| Formula | Symmetry | Case | Theory | Remark | Result | measured |
|---|---|---|---|---|---|---|
| Rb₂TlCl₅ | I4mm, tetragonal | - | AM05 | - | average electron effective mass 0.65 m_0 | - |
| Na3LaAs2 | P-3m1 | - | HSE06 | - | calculated bandgap 1.46 eV | - |
| F | R-3m | at 2 GPa | LDA | - | mean atomic volume 10.3 A^3/atom | - |
| BaAg₂AlSe₄ | I222, orthorhombic | - | PBEsol | - | mean density of states in a window of roughly ±0.2 eV centred on EF 0.342 states/eV per atom | - |
| Mg₂PbBe₂Te₅ | R3m, rhombohedral | - | PET-MAD-S 1.6 (machine-learned potential) | without LO-TO splitting | highest-frequency Γ mode without LO–TO splitting 443 cm-1 | - |
| MnFe₄Al₃ | P4/mmm, tetragonal | uniaxially strained by +2% along [001], zero transverse strain | r2SCAN | doubtful: it relaxed to a cell whose proportions differ from the given one's by over 8% | magnetization M 1.48 μB per atom | - |
| LuCu₆Se₈ | Fm3̄m, cubic | - | SCAN | - | mean density of states in a window of roughly ±0.4 eV centred on EF 0.324 states/eV per atom | - |
| C₃₀H₃₂N₂O₂ | P1̄, triclinic | at 4 GPa | r²SCAN+D3(BJ) | - | mean atomic volume 7.1 A^3/atom | C30H32N2O2 (P-1) at ambient pressure: volume 9.14 Å³/atom (293 K, diffraction) |